DFT results

ordered Sc₀.₅Al₀.₅N (space group C2/m, #12) was studied in RPBE (remark: doubtful: it includes the strain energy of another functional's geometry), where its formation energy per atom equals -1.3 eV atom⁻¹.
Within vdW-DF-cx, TiSnSe4 (space group C2/m) (remark: doubtful: it includes the strain energy of another functional's geometry) is found to have a formation energy per atom of -0.7 eV atom⁻¹.
Within PBE+D3(BJ), Li₃PSe₂S₂ (space group Fmm2, #42) (remark: doubtful: it includes the strain energy of another functional's geometry) is found to have a formation energy per atom of -0.9 eV atom⁻¹.
ordered GaTe₀.₂₅Se₀.₇₅ (space group P2/m, #10) was studied in DFT (LDA) (remark: doubtful: it includes the strain energy of another functional's geometry), where its formation energy per atom equals -0.5 eV atom⁻¹.
Within MACE-MPA-0 (machine-learned potential), SrCu2Ge2 (space group I4/mmm) is found to have a formation energy per atom of -0.4 eV atom⁻¹.
Within PBE+D3(BJ), ordered PtS₀.₅Se₁.₅ (space group C2/m, #12) is found to have a formation energy per atom of -0.4 eV atom⁻¹.
RbAu₄In₂ (space group I4/mcm, #140) was studied in DFT (PBEsol), where its formation energy per atom equals -0.2 eV atom⁻¹.
Co₃Au (space group Pm3̄m, #221) was studied in DFT (PBE), where its formation energy per atom equals 0.2 eV atom⁻¹.
KGaF₄ (space group I4̄m2, #119) was studied in PET-MAD-S 1.6 (machine-learned potential), where its formation energy per atom equals -2.9 eV atom⁻¹.
Within DFT (r2SCAN), LiBC (space group P6₃/mmc, #194) (remark: doubtful: it includes the strain energy of another functional's geometry) is found to have a formation energy per atom of -0.5 eV atom⁻¹.
Within DFT (r2SCAN), HfTaNbC₃ (space group Imm2, #44) is found to have a formation energy per atom of -0.9 eV atom⁻¹.
CdHgTe2 (space group R3m) was studied in DFT (PBEsol) (remark: doubtful: it includes the strain energy of another functional's geometry), where its formation energy per atom equals -0.3 eV atom⁻¹.
Within PBE+D3(BJ), Li₃Al₂GaS₆ (space group C2, #5) is found to have a formation energy per atom of -1.1 eV atom⁻¹.
Within DFT (PBEsol), LiMg4B3N6 (space group Im-3m) is found to have a formation energy per atom of -0.8 eV atom⁻¹.
Within RPBE, ordered BaZr₀.₅Ti₀.₅O₃ (space group Pmm2, #25) (remark: doubtful: it includes the strain energy of another functional's geometry) is found to have a formation energy per atom of -3.0 eV atom⁻¹.
CoPd (space group R3̄m, #166) was studied in DFT (PBEsol) (remark: doubtful: it includes the strain energy of another functional's geometry), where its formation energy per atom equals 0.1 eV atom⁻¹.
Within WC, TaW2Mo (space group C2/c) (remark: doubtful: it includes the strain energy of another functional's geometry) is found to have a formation energy per atom of -0.1 eV atom⁻¹.
Within PBE+D3(BJ), ordered HfSnSe₁.₅S₂.₅ (space group Cm, #8) is found to have a formation energy per atom of -1.0 eV atom⁻¹.
Within MACE-MPA-0 (machine-learned potential), NaInS₂ (space group R3̄m, #166) is found to have a formation energy per atom of -0.9 eV atom⁻¹.
Rb₃TaO₈ (space group I4̄2m, #121) was studied in DFT (PBEsol), where its formation energy per atom equals -1.5 eV atom⁻¹.
Within DFT (PBEsol), Cs₂H₂SeSO₈ (space group Pc, #7) is found to have a formation energy per atom of -1.4 eV atom⁻¹.
Within DFT (PBEsol), K₃B₂Ta₃O₁₂ (space group P6̄2m, #189) is found to have a formation energy per atom of -2.7 eV atom⁻¹.
hawleyite (CdS) was studied in DFT (PBE), where its formation energy per atom equals -0.6 eV atom⁻¹. As measured, it has a formation enthalpy of -147.6 kJ/mol (powder, 298 K, oxide melt drop solution calorimetry).
Within r2SCAN+rVV10, NiZnSn8 (space group C222) (remark: doubtful: it includes the strain energy of another functional's geometry) is found to have a formation energy per atom of 0.1 eV atom⁻¹.
LaB₂O₄Br (space group P1̄, #2) was studied in PBEsol+D3, where its formation energy per atom equals -2.9 eV atom⁻¹.
Cs₂CdSe₂O₆ (space group R3̄m, #166) was studied in DFT (PBEsol), where its formation energy per atom equals -1.3 eV atom⁻¹.
In2Ga2AsN3 (space group Pm) was studied in DFT (PBEsol), where its formation energy per atom equals 0.0 eV atom⁻¹.
BaZrO₂ (space group R3m, #160) was studied in DFT (PBE), where its formation energy per atom equals -2.3 eV atom⁻¹.
Within PET-OMAD-S (machine-learned potential), Pb5S3Se2 (space group R-3m) is found to have a formation energy per atom of -0.5 eV atom⁻¹.
Ta9Co2S6 (space group P-62m) was studied in DFT (PBE), where its formation energy per atom equals -0.7 eV atom⁻¹.
Within rSCAN, InGa₂As₃ (space group Cm, #8) (remark: doubtful: it includes the strain energy of another functional's geometry) is found to have a formation energy per atom of -0.4 eV atom⁻¹.
ordered Hf₀.₅Zr₀.₅GeO₄ (space group C222, #21) was studied in DFT (LDA) (remark: doubtful: it includes the strain energy of another functional's geometry), where its formation energy per atom equals -2.9 eV atom⁻¹.